Formula, Space group, Case, Method, Remark, Result, expt.
Bi4P2Se3, No. 164, -, PET-MAD-S 1.6+D3(BJ) (machine-learned potential), -, Voigt–Reuss–Hill shear modulus 25.74 GPa; aggregate Young's modulus Y (VRH) 64.71 GPa; elastic stiffness constant C11 91.35 GPa; elastic stiffness constant C12 27.59 GPa; elastic stiffness constant C13 28.53 GPa; elastic stiffness constant C33 57.16 GPa, -
Cd3Mg3S4Te2, No. 156, -, PBEsol+D3(BJ), doubtful: it includes the strain energy of another functional's geometry, ΔE_f -0.81 eV/atom, -
BaGaAs, No. 156, -, r²SCAN, -, elastic stiffness constant C13 30.95 GPa; elastic stiffness constant C33 61.02 GPa; elastic stiffness constant C44 36.30 GPa; ν (Hill average) 0.268; longitudinal sound speed in the polycrystalline material 3.633 km s⁻¹; polycrystalline shear wave velocity 2.046 km s⁻¹, -
Li2Ga2Se3Te, No. 5, -, r²SCAN, without LO-TO splitting, maximum zone-center phonon frequency (no LO-TO splitting) 338 1/cm, -
Mg4VSbAs6, No. 8, -, revM11, doubtful, theoretical smallest valence-to-conduction band gap at the same k-point 5.543 eV, -
AuCuAl2Se4, No. 82, -, HSE06, -, minimum optical phonon frequency ω_min at the Γ point (imaginary modes negative) 25.68 1/cm, -
ScHf3N2S2, No. 156, -, SevenNet-0 (machine-learned potential), without LO-TO splitting, maximum zone-center phonon frequency (no LO-TO splitting) 369 1/cm, -
In2GaAsPSb, No. 1, -, LDA, doubtful: it includes the strain energy of another functional's geometry, excess enthalpy over a mechanical mixture of Cm In2GaAs2Sb and Cm In2GaP2Sb -3.596 meV per atom, -
titanium disulfide, No. 186, -, rev-vdW-DF2, -, average DOS within approximately ±0.2 eV of the Fermi level 0.174 states/eV per atom, -
Mn3CrRu4, No. 229, -, PBEsol, -, net magnetization 1.28 Bohr magnetons per atom, -
AcAgOTe, No. 129, -, PBEsol, doubtful, ε_∞ (isotropic average) 8.185; mean long-wavelength refractive index 2.861, -
Cs3Ag2Cl2Br3, I4/mmm, -2% uniaxial strain along [110], PBEsol, -, ε_∞ (isotropic average) 3.252; mean long-wavelength refractive index 1.803, -
Mn3FeAu2C2, Pm, -, PBEsol, -, average volume per atom 11.5 Å3/atom, -
CuAu-ordered copper indium sulfide, -, -, SOGGA, -, ΔE_f -0.48 eV/atom, "CuInS2 (I-42d): formation enthalpy -222 kJ/mol, or -0.574 eV per atom (give or take 0.034, from 902 to 1,110 K, by Knudsen-cell mass spectrometry)"
Na2AgScCl6, R-3, -, r2SCAN+D3(BJ)-ATM, -, average volume per atom 24.0 Å3/atom, -
Cu2SnTe3, Imm2, +3% biaxial strain in the (010) plane, PBEsol, without LO-TO splitting, maximum zone-center phonon frequency (no LO-TO splitting) 176 1/cm, -